Calculated properties

| Formula | Symmetry | System | Functional | Remark | Result | lab value |
|---|---|---|---|---|---|---|
| hexagonal close-packed Tm | - | +3% biaxial strain in the (0001) plane, other dimensions held | GGA-PBE | doubtful: the result may have an error that comes from the set-up or the analysis | N(E) within ~0.2 eV of EF 11.04 states/eV per atom; average vF 0.336 10⁵ m/s; spin polarization ratio near the Fermi energy -91.41 % | - |
| α-Sn | Fd-3m | - | GGA-PBE | - | volume per atom 36.7 Å3/atom | volume = 34.19 Å³/atom (diffraction) |
| H3AlSe3 | P212121 | - | LAK | doubtful: it includes the strain energy of another functional's geometry | ΔHf -0.26 eV per atom | - |
| InAlCdO4 | R3m | - | HSE | - | theoretical smallest direct gap 2.634 eV | - |
| Ni2CoFe | Pmmm | -3% biaxial strain in the (001) plane | r²SCAN | - | N(E) within ~0.2 eV of EF 0.628 states/eV per atom; average vF 3.870 10⁵ m/s; spin polarization ratio near the Fermi energy -59.49 %; maximum local spin moment 2.866 μB | - |
| polar orthorhombic ZrO2 | - | - | GGA-PBEsol | - | ΔHf -3.55 eV per atom | ZrO2 (α, monoclinic, P21/c): formation enthalpy = -263.04 kcal/mol (single crystal, 298.15 K) |
| SnSi2 | I4/mmm | - | GGA-PBEsol | - | ΔHf 0.29 eV per atom | - |
| NbBiO4 | Cmmm | - | LAK | - | theoretical electronic band gap 1.78 eV | NbBiO4 (phase not stated): band gap = 3.5 eV |
| Cd2GeSiO6 | R3 | +2.4% uniaxial strain along [0001], other dimensions held | r²SCAN | - | theoretical smallest direct gap 2.596 eV | - |
| cubic BaF2 | Fm-3m | - | GGA-PBEsol | - | modulus of rigidity (Hill average) 24.75 GPa; aggregate Young's modulus Y (VRH) 65.39 GPa; C11 94.36 GPa; C12 44.08 GPa; C44 24.49 GPa | shear modulus = 25 GPa (cubic, polycrystal, 293 K), Young's modulus = 65.8 GPa, C11 = 89.1 GPa (single crystal, 300 K, adiabatic), C12 = 41.6 GPa (298 K, adiabatic), C44 = 25.4 GPa (300 K) |
| AgGaSeTe | P3m1 | - | PET-OMat-S (machine-learned potential) | doubtful: it includes the strain energy of another functional's geometry | ΔHf -0.08 eV per atom | - |
| Bi2InSbSe6 | - | sheet | PBE+D4 | - | electron effective mass 0.17 m₀ | - |
| GeSi2O6 | C222 | -0.5% biaxial strain in the (001) plane | GGA-PBEsol | - | maximum first-shell Si–neighbour separation r_max 1.620 angstrom; out-of-plane strain ε⊥ for the (001) orientation 0.620 % | - |
| FeSbAs | Pmn21 | +1% biaxial strain in the (001) plane, other dimensions held | GGA-PBE | without LO-TO splitting | ω_max(Γ) 286 cm^-1 | - |
| La2Ni2In | P4/mbm | - | GGA-PBEsol | - | volume per atom 21.6 Å3/atom | - |
| Co2Ni2PtSi3 | Pm | - | SevenNet-l3i5 (machine-learned potential) | doubtful: it relaxed to a cell whose proportions differ from the given one's by over 8%; without LO-TO splitting | ω_max(Γ) 443 cm^-1 | - |
| Al4TeSeS2 | R3m | - | SevenNet-0+D3(BJ) (machine-learned potential) | - | ΔHf -0.64 eV per atom | - |
| RbPF6 | R-3 | - | GGA-PBEsol | doubtful: two programs disagree under PBEsol | hole conductivity effective mass (directional harmonic mean) 6.118 m₀ | - |
| Ni5Pt | Pmmm | -2% uniaxial strain along [001] | GGA-PBEsol | - | magnetization M 0.61 μB/atom | - |
| KO3Br | R3m | - | r²SCAN | - | electron effective mass 0.66 m₀ | - |
| wurtzite GaN | - | +1% biaxial strain in the (0001) plane | Stillinger-Weber (force field) | - | volume per atom 11.6 Å3/atom | unstrained GaN (P63mc): volume = 11.52 Å³/atom (diffraction) |
| ordered InP0.5Sb0.5 | R3m | +3% shear strain between [1-100] and [11-20] | GGA-PBEsol | - | E(ε) − E(0) 1.880 meV per atom; τ_shear 0.725 GPa | - |
| ordered CGe0.5Si2.5 | Cmm2 | - | GFN1-xTB (tight binding) | - | volume per atom 16.5 Å3/atom | - |
| Co4WNb | F-43m | - | AM05 | doubtful | maximum local spin moment 0.001 μB | - |
| NbTaSrLi2O7 | I4mm | - | HSE06@PBE | - | theoretical electronic band gap 3.57 eV | - |
| Hg2CdMg2Te5 | I-4m2 | +3% biaxial strain in the (110) plane | GGA-PBE | - | theoretical electronic band gap 0.48 eV | - |
| LiNbNCl | P-6m2 | +2.4% biaxial strain in the (0001) plane | PBE+D3(BJ) | - | volume per atom 13.2 Å3/atom | - |
| AlGa2InO6 | Cm | - | GGA-PBE | - | theoretical electronic band gap 2.02 eV | - |
| SnHfSe4 | P4/mmm | - | GGA-PBE | - | volume per atom 25.2 Å3/atom | - |
| SnHgCaSe3 | P-6 | - | GGA-PBEsol | doubtful: it relaxed to a cell whose proportions differ from the given one's by over 8% | ΔHf -0.59 eV per atom | - |
| LuAuSn | F-43m | at 3 GPa | MACE-MPA-0 (machine-learned potential) | - | volume per atom 23.7 Å3/atom | LuAuSn (F-43m) at ambient pressure: volume = 23.58 Å³/atom (diffraction) |
| SnCuSrO4 | I4mm | - | GGA-PBEsol | - | ΔHf -1.58 eV per atom | - |